Comparing methods with experiment: volume

BaFe2(SeO3)4 (P2/c): lab: 14.66 Å³/atom (diffraction) | calculated: HSE06 15 Å³/atom; r2SCAN+U 14.87 Å³/atom
YbNiGe2 (Immm): lab: 16.98 Å³/atom (293 K, diffraction) | calculated: r2SCAN 17.36 Å³/atom
Po (Pm-3m): lab: 37.43 Å³/atom (283 K, diffraction) | calculated: r2SCAN 37.14 Å³/atom; HSE06 36.16 Å³/atom; PBEsol 35.84 Å³/atom
Rh2VSn (I4/mmm): lab: 15.04 Å³/atom (diffraction) | calculated: PBEsol 14.8 Å³/atom; PBE0 15.23 Å³/atom; PBE 15.4 Å³/atom
Dion–Jacobson KCa2Nb3O10 (P21/m): lab: 13.85 Å³/atom (diffraction) | calculated: r2SCAN 13.79 Å³/atom; HSE06 13.84 Å³/atom
B3N3H6Cl6 (Pnma): lab: 14.46 Å³/atom (diffraction) | calculated: r2SCAN+rVV10 13.8 Å³/atom
PrCrO3 (Pm-3m): lab: 11.77 Å³/atom (diffraction) | calculated: PBEsol 10.95 Å³/atom
rankinite (Ca3Si2O7): lab: 13.51 Å³/atom (diffraction); 13.35 Å³/atom (diffraction) | calculated: r2SCAN+rVV10 13.23 Å³/atom; r2SCAN 13.38 Å³/atom
C14H12CoN2O10 (P-1): lab: 9.77 Å³/atom (293 K, diffraction) | calculated: rVV10 9.337 Å³/atom; r2SCAN+rVV10 9.083 Å³/atom
C12H8CuIN2 (P-1): lab: 11.80 Å³/atom (293 K, diffraction) | calculated: r2SCAN+rVV10 11.29 Å³/atom
Sr2GaTaO6 (I4/m): lab: 12.27 Å³/atom (298 K, diffraction) | calculated: PBE0 12.23 Å³/atom; PBEsol 12.18 Å³/atom; LDA 11.93 Å³/atom
C20H16 (P-1): lab: 9.36 Å³/atom (143 K, diffraction) | calculated: HSE06+D3 9.186 Å³/atom; r2SCAN+rVV10 8.87 Å³/atom
Pb5As3O9Cl (P63/m): lab: 18.08 Å³/atom (diffraction); 18.03 Å³/atom (298 K, diffraction) | calculated: r2SCAN+rVV10 17.86 Å³/atom; r2SCAN 18.36 Å³/atom
SrNi2(PO4)2 (P-1): lab: 11.50 Å³/atom (diffraction) | calculated: r2SCAN+U 11.55 Å³/atom
Sr2Cr2F10·H2O (Cmce): lab: 12.13 Å³/atom (295 K, diffraction) | calculated: r2SCAN+U 12.12 Å³/atom
Sm2Zn6Ge3 (P-62m): lab: 18.48 Å³/atom (diffraction) | calculated: PBE 18.69 Å³/atom; r2SCAN 18.18 Å³/atom